Computed values

crystal & space group & system & method & remark & result & experiment \\
\hline
Rb2PdS2 & Cmc21 & - & HSE06 & - & theoretical E_g (direct) 2.693 eV & - \\
monoclinic Zr3TiCo4Ge4 & Pm & uniaxial strain ∥ [100]: +1.6% & PBEsol & - & cell volume per atom 15 Å³/atom & - \\
nickeline (nickel arsenide) & - & - & rSCAN & doubtful: it includes the strain energy of another functional's geometry & E_f -0.3 eV atom⁻¹ & formation enthalpy -72 kJ/mol (hexagonal, 298 K) \\
orthorhombic RhSn2 & Cmce & -1% isotropic strain within the (010) plane & HSE06 & - & theoretical band gap E_g 0.0 eV & unstrained RhSn2 (C16, I4/mcm): band gap 0 eV (a metal, no gap) \\
moganite (SiO2) & C2/c & +3% uniaxial strain along [100] & r2SCAN & - & cell volume per atom 13 Å³/atom & unstrained SiO2 (C2/c): volume 12.67 Å³/atom (298 K, diffraction) \\
orthorhombic MgSnPAs & I2_12_12_1 & - & PBEsol & - & cell volume per atom 26 Å³/atom & - \\
trigonal Hf4SnS3Se7 & P3m1 & uniaxial strain ∥ [1-100]: -1.6% & HSE06+D3 & - & theoretical band gap E_g 0.8 eV & - \\
tetragonal Ca2FeMoO6 & P4/mmm & - & r2SCAN & doubtful & mass density 4.599 g cm⁻³; mean nearest-neighbour distance 2.091 Å; cell parameter a 5.513 Å; c lattice constant 3.896 Å; mean distance d_avg of the 12 nearest atoms from the Ca site 2.756 Å & - \\
rhombohedral Pb4P5N3 & R3 & - & r2SCAN & - & electronic density of states near the Fermi level (within about 0.4 eV) 0.335 states/eV per atom & - \\
monoclinic BaPd2As2 & C2/m & at p = 3 GPa & PBEsol & - & cell volume per atom 20 Å³/atom & - \\
monoclinic Pb3Mg3S2Se4 & Cm & - & r2SCAN & - & mean distance d_avg of the 4 nearest atoms from the Mg site 2.568 Å & - \\
rhombohedral KLaIn2Cl6 & R3 & - & TASK & - & harmonic mean of the directional hole effective masses 2.288 m_0 & - \\